Computed values

We ran r²SCAN+D3 on K4HgP2 in R-3m and found that its atomic volume is 34.8 Å^3/atom. In experiments on K4HgP2 (R-3m), the volume is 35.78 Å³/atom (diffraction).
When LiMnCrF6 in P-42_1m is calculated with r²SCAN+U, the magnetization M is 0.00 μ_B/atom. When LiMnCrF6 (phase not stated) is measured, the saturation moment per atom is 0.456 μB (4.2 K).
When Mo4CoB3 in I4/mcm is calculated with DFT-r2SCAN, the elastic shear modulus is 155.6 GPa and the E-modulus is 401 GPa.
We ran r²SCAN+rVV10 on Cs2AgAuCl6 in I4cm and found that its atomic volume is 29.3 Å^3/atom. In the lab, Cs2AgAuCl6 (Fm-3m) shows a volume of 28.53 Å³/atom (diffraction).
When CoFeF7 in Imma is calculated with r²SCAN+U, the computed minimum direct energy gap is 1.22 eV.
When Sr2CrWO6 in I4/m is calculated with r²SCAN+U, the atomic volume is 12.7 Å^3/atom.
When ReNi in Pmma is calculated with DFT-r2SCAN, the density is 16.27 g/cc, the energy relative to competing phases is 64 meV per atom, the cohesive energy per atom is 6.11 eV atom⁻¹ and the density of states at the Fermi level is 0.73 per eV per atom.
We ran r²SCAN+U on KNiZrF7 in Cmcm and found that its density is 3.78 g/cc and its energy relative to competing phases is 42 meV per atom.
We ran DFT-HSE06 on Cu2MgGeSe4 in Pmn2_1 and found that its computed minimum direct energy gap is 1.33 eV.
We ran DFT-r2SCAN on VGa3 in C2/m (nonmagnetic calculation) and found that its enthalpy of formation is -0.12 eV atom⁻¹.
We ran DFT-r2SCAN on CsWIF6 in R3m and found that its enthalpy of formation is -2.60 eV atom⁻¹.
When He2NiMoF6 in Fm-3m is calculated with DFT-r2SCAN, the density is 3.73 g/cc and the cohesive energy per atom is 3.55 eV atom⁻¹.